{"formula": "CoMn3", "case": "(0001) thin film, t ≈ 8 Å, outermost Co atoms replaced with Ir", "xc": "HSE06", "work function [eV]": 5.2}
{"formula": "CuO", "sg": "P42/mmc", "case": "Au substituting for Cu, 1 in 16", "xc": "r²SCAN", "substitution energy [eV]": 1.6}
{"formula": "NbTa3C2N2(11-20)", "sg": "No. 187", "case": "6.0 Å thick", "xc": "HSE03", "remark": "doubtful: it includes the strain energy of another functional's geometry", "surface energy [J/m²]": 2.9}
{"formula": "Zr2InAl", "sg": "I-4m2", "case": "(100) surface, 6.2 Å film", "xc": "HSE12s", "density of states within about 0.2 eV of the Fermi level [states/eV per atom]": 0.879}
{"formula": "Au3Cu8", "sg": "C2/m", "case": "neutral Cu vacancy (site 3 of 4), 33-atom cell, Au-rich", "xc": "r²SCAN", "defect formation energy [eV]": 0.7}
{"formula": "Zn4LaMg2(100)", "sg": "No. 139", "case": "6.9 Å thick", "xc": "HSE06", "remark": "doubtful", "density of states within about 0.2 eV of the Fermi level [states/eV per atom]": 0.669}
{"formula": "rock-salt ScAs(001)", "case": "8.1 Å thick", "xc": "r²SCAN", "work function [eV]": 4.1}
{"formula": "GaY2Si2", "sg": "No. 127", "case": "neutral Y vacancy (VY), supercell of 30 atoms", "xc": "r²SCAN", "mean outward shift of the defect site's first shell of neighbours [Å]": -0.038, "largest shift of a host atom [Å]": 0.080}
{"formula": "Sn4MgTe5(11-20)", "sg": "No. 166", "case": "4.4 Å thick", "xc": "HSE06", "calculated band gap [eV]": 1.8}
{"formula": "melilite-type CoSr2Ge2O7", "xc": "r²SCAN", "largest spin moment on one atom [μB]": 2.530, "experiment": "ordered moment = 2.81 μB (for Co, 2.5 K, neutron powder diffraction)"}
{"formula": "In4MnCaS8", "sg": "No. 160", "case": "Ti on the In site (TiIn) (4-fold site), substituted fraction x = 1/8", "xc": "PBEsol", "remark": "not the ground state", "substitution energy [eV]": -0.9}
{"formula": "AlIn4P4Sb", "sg": "No. 8", "case": "neutral In vacancy (VIn) (site 1 of 4), supercell of 30 atoms", "xc": "PBEsol", "remark": "doubtful: the moment doesn't fit the electron count, so bands are partly filled on this k-mesh", "calculated gap between filled and empty levels [eV]": 0.000}
{"formula": "orthorhombic ZnSiN2", "sg": "No. 33", "case": "Sb on the Si site (SbSi), substituted fraction x = 1/8", "xc": "r²SCAN", "net spin moment of the cell [μB]": 1, "largest spin moment on one atom [μB]": 0.200}
{"formula": "Cu4Ni2InSn", "sg": "Imma", "xc": "HSE06", "calculated band gap [eV]": 0.0}
{"formula": "CoZrHf2", "sg": "No. 36", "xc": "r²SCAN", "density of states within about 0.4 eV of the Fermi level [states/eV per atom]": 1.121, "energy of mixing from Zr3Co and Hf3Co in the Cmcm structure [meV/atom]": 5.059}
{"formula": "HfZrC", "sg": "P3m1", "case": "N substituting for C, 1 in 9", "xc": "vdW-DF2", "density of states within about 0.4 eV of the Fermi level [states/eV per atom]": 0.808}
{"formula": "Au4In2SnSb", "sg": "I4/mmm", "xc": "HISS", "calculated band gap [eV]": 0.0}
{"formula": "OsRb2Cl4Br2(100)", "sg": "No. 139", "case": "10.7 Å thick", "xc": "HSE06", "calculated band gap [eV]": 1.3}
{"formula": "AlGa7N6P2", "sg": "No. 6", "case": "neutral Ga vacancy (VGa) (site 4 of 5), supercell of 32 atoms", "xc": "r²SCAN", "remark": "doubtful: the moment doesn't fit the electron count, so bands are partly filled on this k-mesh", "calculated widest gap near the Fermi level [eV]": 0.568, "calculated gap between filled and empty levels [eV]": 0.000}
{"formula": "2H-TaS2", "sg": "No. 194", "case": "Pb on the Ta site (PbTa), substituted fraction x = 1/8", "xc": "HISS", "remark": "doubtful: the cells may differ in a second way, such as a distortion that only some of them made, so their differences needn't come from the stated change", "density of states within about 0.4 eV of the Fermi level [states/eV per atom]": 0.332}
{"formula": "SrNiAl2", "sg": "R-3m", "xc": "PBEsol", "volume [Å³ per atom]": 21}
{"formula": "AlAg2Ca5", "sg": "No. 69", "case": "neutral antisite Ag on the Al sublattice (AgAl), 32-atom host supercell, chemical potentials taken from the elemental phases", "xc": "PBEsol", "defect formation energy [eV]": -0.1}
{"formula": "Nb2TaN3", "sg": "No. 44", "case": "vanadium on the Nb site (site 2 of 2), substituted fraction x = 1/8", "xc": "r²SCAN+D3(BJ)", "substitution energy [eV]": 0.4}
{"formula": "wolframite-type MgMoO4", "sg": "P2/c", "case": "Sc substituting for Mo, 1 in 4", "xc": "r²SCAN", "net spin moment of the cell [μB]": 3, "largest spin moment on one atom [μB]": 0.796}
{"formula": "ZnRh5W4(110)", "sg": "No. 123", "case": "5.8 Å thick", "xc": "HSE06", "remark": "doubtful: it includes the strain energy of another functional's geometry", "surface energy [J/m²]": 3.2}
{"formula": "Sn2Ti2SSe7", "sg": "No. 156", "case": "neutral Sn vacancy (VSn) (site 1 of 2), 36-atom host supercell, chemical potentials taken from the elemental phases", "xc": "PET-MAD-S 1.6+D3(BJ) (machine-learned potential)", "defect formation energy [eV]": 4.7}
{"formula": "Cd2Pb4S3Se3(010)", "sg": "No. 12", "case": "12.4 Å thick", "xc": "LDA", "electron affinity [eV]": 3.8}
{"formula": "Ni5Co4(100)", "sg": "No. 139", "case": "14.7 Å thick", "xc": "r²SCAN", "surface energy [J/m²]": 2.6}
{"formula": "AuCu4", "sg": "Immm", "xc": "LDA", "volume [Å³ per atom]": 12}
{"formula": "BaLiBO3", "sg": "No. 14", "case": "Ga on the B site (GaB), substituted fraction x = 1/8", "xc": "B3LYP", "calculated widest gap near the Fermi level [eV]": 6.114, "calculated gap between filled and empty levels [eV]": 6.114}
{"formula": "AlInSrTe4(100)", "sg": "No. 125", "case": "4.1 Å thick", "xc": "r²SCAN", "surface energy [J/m²]": 0.2}
{"formula": "Co2Si", "sg": "No. 62", "case": "Au on the Si site (AuSi), substituted fraction x = 1/8", "xc": "r²SCAN", "density of states within about 0.4 eV of the Fermi level [states/eV per atom]": 0.731, "spin polarisation near the Fermi level [%]": -46.84, "net spin moment of the cell [μB]": 16.09, "largest spin moment on one atom [μB]": 1.654}